First-principles data

Task: estimate the DFT (LDA) result for PbSnSSe (Pmm2) (remark: without LO-TO splitting).
Answer: ω_max(Γ) 137 cm^-1

Task: estimate the DFT-r2SCAN result for calomel (HgCl) (-2% biaxial strain parallel to (100)).
Answer: electron effective mass 0.50 m_e

Q: What does DFT-PBE give for hexagonal LiCd2 (P6/mmm, #191)?
A: The electronic DOS in a window of about ±0.2 eV centered on the Fermi energy is 0.306 states/eV per atom and the mean carrier speed at the Fermi energy is 10.14 10⁵ m/s.

Task: estimate the DFT-r2SCAN result for orthorhombic Na3Sb (Pmm2, #25) (under an applied pressure of 4 GPa).
Answer: a-axis length 3.278 Å, lattice parameter b 5.196 Å, c-axis length 5.711 Å, theoretical density 3.256 g/cm3, mean distance to the closest neighbouring atom 3.132 Å and shortest Sb–neighbor distance in the first coordination shell 3.104 Å
Experimentally, Na3Sb (Na3As type, P63/mmc) at ambient pressure has a density of 2.69 g/cm³ (X-ray density).

Task: estimate the DFT-PBEsol result for Cd4HgTe5 (R3m).
Answer: V/N 34 Å^3/atom

Q: What does DFT-r2SCAN give for monoclinic Pt4Pd3NiSi8 (Pm, #6) (+2% biaxial strain parallel to (001))?
A: The distance from Ni to its farthest first-shell neighbor is 2.960 Å and the out-of-plane strain ε_⊥ for the (001) orientation is -1.637 %.

Task: estimate the DFT (LDA) result for Cd5ZnTe6 (P3m1) (+2.25% biaxial strain in the (11-20) plane, other dimensions held).
Answer: electron effective mass 0.05 m_e

Task: estimate the RPBE result for hexagonal NiSi (P63/mmc, #194) (initial structure: NiAs type).
Answer: V/N 13 Å^3/atom
Experimentally, NiSi (Pnma) has a volume of 12.10 Å³/atom (diffraction).